Computed values

Hf₈O₁₃ in No. 148, +1.6% biaxial strain in the (10-10) plane; LDA (remark: doubtful); harmonic mean of the directional hole effective masses 0.756 m0
ordered Na₀.₅Li₀.₅LaHf₂O₆ in No. 1; HSE06; calculated E_g^dir 5.543 eV
lanthanum aluminum germanide (LaAlGe) in No. 109; r²SCAN; unit-cell parameter a 4.377 Å; c-axis lattice parameter 14.76 Å; mass per unit volume 5.601 g/cm³; mean distance to the closest neighbouring atom 2.739 Å [expt.: a = 4.336, c = 14.828 Å (diffraction)]
NbMoN₂ in No. 164; LDA; volume per atom 10.0 Å³/atom